First-principles data

PNO in I212121 | LAK (remark: doubtful: it includes the strain energy of another functional's geometry) | formation energy from the elements -1.4 eV atom⁻¹ [experiment: PNO (alloy, I-42d): formation enthalpy = -371.7 kJ/mol, or -1.284 eV/atom (298 K, high-temperature solution calorimetry in sodium molybdate melt)]
Au6Pd in P4/mmm | DFT-r2SCAN | formation energy from the elements 0.0 eV atom⁻¹
BaSb2Bi in C2/m | PET-OMat-S (machine-learned potential) | formation energy from the elements -0.4 eV atom⁻¹
MgHgSeTe in Cm | DFT-r2SCAN | formation energy from the elements -0.7 eV atom⁻¹
BaLuCu2Ge2 in P-3m1 | DFT-HSE06 (remark: doubtful: it includes the strain energy of another functional's geometry) | formation energy from the elements -0.6 eV atom⁻¹
V2NbC2 in C2/c | DFT-r2SCAN | formation energy from the elements -0.6 eV atom⁻¹
AuO in P42/mmc | DFT (LDA) | formation energy from the elements -0.1 eV atom⁻¹
SrPt2Ag3 in P6/mmm | DFT-PBEsol | formation energy from the elements -0.3 eV atom⁻¹
Ca4La3YZn4 in Cm | DFT-PBEsol (remark: doubtful: it relaxed to a cell whose proportions differ from the given one's by over 8%) | formation energy from the elements -0.1 eV atom⁻¹
Ba2CoGa in R3m | DFT-HSE06 | formation energy from the elements 0.1 eV atom⁻¹
ZrPtZnIn in F-43m | MS2 (remark: doubtful: it includes the strain energy of another functional's geometry) | formation energy from the elements -0.6 eV atom⁻¹
FeRh2Sn in I4/mmm | DFT-HSE06 (remark: not the ground state) | formation energy from the elements -0.6 eV atom⁻¹
HfPd2Mn in I4/mmm | PET-OMat-S (machine-learned potential) | formation energy from the elements -0.5 eV atom⁻¹
Ti3Zn6SiGe2 in C2/m | DFT-PBEsol | formation energy from the elements -0.4 eV atom⁻¹
TiWPtAl3 in Amm2 | DFT-r2SCAN | formation energy from the elements -0.5 eV atom⁻¹
ScInS2 in R-3m | PET-OMAD-S (machine-learned potential) | formation energy from the elements -1.4 eV atom⁻¹
ScAuS2 in P3m1 | DFT (LDA) (remark: doubtful: it includes the strain energy of another functional's geometry) | formation energy from the elements -1.1 eV atom⁻¹
Ge3SiC4 in P-6m2 | rSCAN (remark: doubtful: it includes the strain energy of another functional's geometry) | formation energy from the elements 0.7 eV atom⁻¹
Zn3Se2Te in P3m1 | DFT-r2SCAN | formation energy from the elements -0.7 eV atom⁻¹
BaSn2Te3 in P-3m1 | DFT-r2SCAN | formation energy from the elements -0.8 eV atom⁻¹
Hf4AsPTe4 in C2/m | HSE06+D3(BJ) | formation energy from the elements -1.2 eV atom⁻¹
ScInN2 in P2/m | DFT (LDA) | formation energy from the elements -1.1 eV atom⁻¹
W4AuSnC2 in P-6m2 | DFT-HSE06 | formation energy from the elements 0.3 eV atom⁻¹
MnPtBr6 in R-3 | DFT-HSE06 (remark: not the ground state) | formation energy from the elements -0.7 eV atom⁻¹
Ba2ZnAgN in P4/mmm | DFT-PBEsol | formation energy from the elements -0.3 eV atom⁻¹
Ti4AlSiC2 in P-6m2 | vdW-DF3-opt1 (remark: doubtful: it includes the strain energy of another functional's geometry) | formation energy from the elements -0.8 eV atom⁻¹
V5Pt in Cmmm | DFT (LDA) (remark: doubtful: it includes the strain energy of another functional's geometry) | formation energy from the elements -0.3 eV atom⁻¹
Ag2Pt3Zn in P4/mmm | optB88-vdW | formation energy from the elements -0.2 eV atom⁻¹
Sb6O8S in R-3 | DFT-r2SCAN | formation energy from the elements -1.2 eV atom⁻¹
Mg3S2Se in Immm | DFT-r2SCAN | formation energy from the elements -1.6 eV atom⁻¹
molybdenum disilicide in P4/mmm | RPA@r2SCAN | formation energy from the elements 0.3 eV atom⁻¹ [experiment: MoSi2 (I4/mmm): formation enthalpy = -132 kJ/mol (298 K, Knudsen effusion)]
Sr3Ga2As4 in C2/m | DFT-HSE06 | formation energy from the elements -0.9 eV atom⁻¹